Calculated properties

1. 4H-ZnSe (space group P63mc): DFT (PBEsol) theoretical density 5.338 g cm⁻³, nearest-neighbor distance averaged over all atoms 2.442 angstrom, lattice constant a 3.985 angstrom, c lattice constant 13.06 angstrom, average distance from the Se site to its 4 nearest neighbors 2.443 angstrom; vs experiment: ZnSe (F-43m): density 5.26 g/cm³ (theoretical density)
2. elpasolite Cs2LiLaBr6 (space group Fm-3m): DFT (PBE) theoretical density 3.956 g cm⁻³, nearest-neighbor distance averaged over all atoms 3.053 angstrom, lattice constant a 11.44 angstrom, average distance from the Br site to its 2 nearest neighbors 2.859 angstrom; vs experiment: a = 11.279 Å (elpasolite (cubic K2NaAlF6 type), powder X-ray diffraction); Cs2LiLaBr6 (elpasolite, Fm-3m): density 4.1 g/cm³ (approximate value, Ce-doped)
3. Pb2BiPS6 (space group C2/m): DFT (PBE) theoretical density 5.934 g cm⁻³, nearest-neighbor distance averaged over all atoms 2.472 angstrom, lattice constant a 11.49 angstrom, b lattice parameter 6.842 angstrom, c lattice constant 7.076 angstrom, β (conventional cell) 121.5 °
4. ZrSe2 (space group P-3m1): PBE+D3(BJ) theoretical density 5.671 g cm⁻³, nearest-neighbor distance averaged over all atoms 2.686 angstrom, lattice constant a 3.737 angstrom, c lattice constant 6.032 angstrom, average distance from the Zr site to its 6 nearest neighbors 2.686 angstrom; vs experiment: density 5.48 g/cm³ (hexagonal), a = 3.79, c = 6.18 Å (CdI2 type)
5. Sc2Al2C2Ge (space group R3m): DFT (PBEsol) theoretical density 3.515 g cm⁻³, nearest-neighbor distance averaged over all atoms 2.184 angstrom, lattice constant a 3.511 angstrom, c lattice constant 31.94 angstrom, mean first-shell distance at the Ge site 2.460 angstrom
6. SnZnTiTe4 (space group R3m): rVV10 theoretical density 5.771 g cm⁻³, nearest-neighbor distance averaged over all atoms 2.813 angstrom, lattice constant a 4.169 angstrom, c lattice constant 42.58 angstrom, average distance from the Zn site to its 3 nearest neighbors 2.573 angstrom
7. YRu2Ge2 (space group I4/mmm): DFT (PBEsol) theoretical density 8.367 g cm⁻³, nearest-neighbor distance averaged over all atoms 2.575 angstrom, lattice constant a 4.205 angstrom, c lattice constant 9.795 angstrom, average distance from the Y site to its 18 nearest neighbors 3.274 angstrom; vs experiment: a = 4.225, c = 9.837 Å (CeAl2Ga2 type)
8. Ba2ScNbO6 (space group P4/mmm): DFT (r2SCAN) theoretical density 6.001 g cm⁻³, nearest-neighbor distance averaged over all atoms 2.173 angstrom, lattice constant a 4.116 angstrom, c lattice constant 8.305 angstrom, average distance from the Ba site to its 12 nearest neighbors 2.926 angstrom
9. RhAl5 (space group R-3c): DFT (PBEsol) theoretical density 4.408 g cm⁻³, nearest-neighbor distance averaged over all atoms 2.700 angstrom, lattice constant a 4.700 angstrom, c lattice constant 28.09 angstrom, average distance from the Rh site to its 12 nearest neighbors 2.761 angstrom
10. 2H-CdI2 (space group P-3m1): rVV10 theoretical density 5.550 g cm⁻³, nearest-neighbor distance averaged over all atoms 3.043 angstrom, lattice constant a 4.312 angstrom, c lattice constant 6.804 angstrom, shortest Cd–X distance (X any atom) 3.043 angstrom; vs experiment: density 5.67 g/cm³ (α (C6)), a = 4.24, c = 6.835 Å (α (C6))
11. SnSc2S2Te2 (space group I-4m2): DFT (PBE) theoretical density 4.643 g cm⁻³, nearest-neighbor distance averaged over all atoms 2.710 angstrom, lattice constant a 5.929 angstrom, c lattice constant 10.74 angstrom, average distance from the Sc site to its 6 nearest neighbors 2.875 angstrom
12. Cd3SeTe2 (space group P-3m1): DFT (r2SCAN) theoretical density 7.019 g cm⁻³, nearest-neighbor distance averaged over all atoms 2.958 angstrom, lattice constant a 4.201 angstrom, c lattice constant 10.39 angstrom, average distance from the Cd site to its 6 nearest neighbors 2.982 angstrom
13. elpasolite Cs2LiYCl6: DFT (PBEsol) theoretical density 3.434 g cm⁻³, nearest-neighbor distance averaged over all atoms 2.792 angstrom, lattice constant a 10.36 angstrom, average distance from the Li site to its 6 nearest neighbors 2.569 angstrom; vs experiment: density 3.31 g/cm³, a = 10.486 Å (diffraction)
14. Co2Ir2GeSi3 (space group Pm): DFT (PBEsol) theoretical density 10.66 g cm⁻³, nearest-neighbor distance averaged over all atoms 2.322 angstrom, lattice constant a 5.504 angstrom, b lattice parameter 3.017 angstrom, c lattice constant 6.182 angstrom, β (conventional cell) 90.03 °
15. Ba2VNiO6 (space group P4/mmm): DFT (PBE) theoretical density 6.237 g cm⁻³, nearest-neighbor distance averaged over all atoms 2.095 angstrom, lattice constant a 3.931 angstrom, c lattice constant 8.276 angstrom, average distance from the V site to its 6 nearest neighbors 1.925 angstrom
16. PtCo3Si4 (space group R3): DFT (r2SCAN) theoretical density 8.753 g cm⁻³, nearest-neighbor distance averaged over all atoms 2.340 angstrom, lattice constant a 6.351 angstrom, c lattice constant 7.890 angstrom, average distance from the Co site to its 13 nearest neighbors 2.576 angstrom
17. Li2CdSnSe4 (space group I-42m): DFT (PBEsol) theoretical density 4.549 g cm⁻³, nearest-neighbor distance averaged over all atoms 2.530 angstrom, lattice constant a 5.894 angstrom, c lattice constant 11.79 angstrom, average distance from the Li site to its 4 nearest neighbors 2.507 angstrom; vs experiment: Li2CdSnSe4 (orthorhombic): density 4.511 g/cm³ (calculated from X-ray cell)
18. TiV (space group Cmmm): DFT (PBE) theoretical density 5.407 g cm⁻³, nearest-neighbor distance averaged over all atoms 2.694 angstrom, lattice constant a 3.128 angstrom, b lattice parameter 4.421 angstrom, c lattice constant 4.388 angstrom, average distance from the V site to its 8 nearest neighbors 2.701 angstrom
19. SnGePb14 (space group Amm2): DFT (PBE) theoretical density 7.639 g cm⁻³, nearest-neighbor distance averaged over all atoms 2.949 angstrom, lattice constant a 9.857 angstrom, b lattice parameter 9.848 angstrom, c lattice constant 13.85 angstrom, average distance from the Pb site to its 4 nearest neighbors 3.029 angstrom
20. W2Ta2Se7Te (space group P3m1): PBE+D3(BJ) theoretical density 9.248 g cm⁻³, nearest-neighbor distance averaged over all atoms 2.582 angstrom, lattice constant a 3.379 angstrom, c lattice constant 25.60 angstrom, average distance from the Ta site to its 6 nearest neighbors 2.586 angstrom
21. Zn2NF (space group R3m): DFT (PBEsol) theoretical density 5.119 g cm⁻³, nearest-neighbor distance averaged over all atoms 1.962 angstrom, lattice constant a 3.333 angstrom, c lattice constant 16.57 angstrom, mean first-shell distance at the Zn site 1.931 angstrom
22. ReGa2 (space group P63/mmc): DFT (r2SCAN) theoretical density 11.26 g cm⁻³, nearest-neighbor distance averaged over all atoms 2.494 angstrom, lattice constant a 3.506 angstrom, c lattice constant 9.025 angstrom, average distance from the Ga site to its 3 nearest neighbors 2.465 angstrom
23. HfPtSi2 (space group Pmn21): DFT (PBEsol) theoretical density 11.73 g cm⁻³, nearest-neighbor distance averaged over all atoms 2.573 angstrom, lattice constant a 4.080 angstrom, b lattice parameter 5.692 angstrom, c lattice constant 5.240 angstrom, average distance from the Hf site to its 10 nearest neighbors 2.845 angstrom
24. Sc2Ga3AlN6 (space group P2/m): DFT (PBE) theoretical density 5.552 g cm⁻³, nearest-neighbor distance averaged over all atoms 2.137 angstrom, lattice constant a 5.289 angstrom, b lattice parameter 3.081 angstrom, c lattice constant 7.528 angstrom, β (conventional cell) 90.28 °
25. Sn2CdZnO4 (space group P4/mmm): DFT (PBE) theoretical density 6.855 g cm⁻³, nearest-neighbor distance averaged over all atoms 2.417 angstrom, lattice constant a 4.901 angstrom, c lattice constant 4.833 angstrom, average distance from the Sn site to its 6 nearest neighbors 2.439 angstrom
26. Mo3Ir (space group Pm-3n), -1.5% (110) biaxial strain: DFT (r2SCAN) theoretical density 13.14 g cm⁻³, nearest-neighbor distance averaged over all atoms 2.540 angstrom, distance from iridium to the closest atom in its first coordination shell 2.749 angstrom, maximum first-shell bond length around iridium 2.804 angstrom, strain along the (110) plane normal 1.585 %
27. Pd3Bi2AlBr2 (space group I-4m2): PBE+D3(BJ) theoretical density 8.395 g cm⁻³, nearest-neighbor distance averaged over all atoms 2.766 angstrom, lattice constant a 3.653 angstrom, c lattice constant 27.39 angstrom, average distance from the Br site to its 2 nearest neighbors 2.914 angstrom
28. Ga4P2AsSb (space group R3m): DFT (PBEsol) theoretical density 4.904 g cm⁻³, nearest-neighbor distance averaged over all atoms 2.405 angstrom, lattice constant a 4.006 angstrom, c lattice constant 39.30 angstrom, average distance from the Ga site to its 4 nearest neighbors 2.457 angstrom
29. WSSe (space group P-6m2): rev-vdW-DF2 theoretical density 8.481 g cm⁻³, nearest-neighbor distance averaged over all atoms 2.482 angstrom
30. KSc2AgS4 (space group P2/m): DFT (PBEsol) theoretical density 3.704 g cm⁻³, nearest-neighbor distance averaged over all atoms 2.630 angstrom, lattice constant a 6.445 angstrom, b lattice parameter 3.692 angstrom, c lattice constant 6.885 angstrom, β (conventional cell) 92.03 °
31. WGeC2 (space group P3m1): DFT (PBE) theoretical density 9.136 g cm⁻³, nearest-neighbor distance averaged over all atoms 2.017 angstrom, lattice constant a 3.200 angstrom, c lattice constant 5.751 angstrom, average distance from the Ge site to its 4 nearest neighbors 2.002 angstrom
32. Sn2SeTe (space group C2/m): DFT (PBEsol) theoretical density 6.443 g cm⁻³, nearest-neighbor distance averaged over all atoms 3.019 angstrom, lattice constant a 14.42 angstrom, b lattice parameter 4.329 angstrom, c lattice constant 7.436 angstrom, β (conventional cell) 99.53 °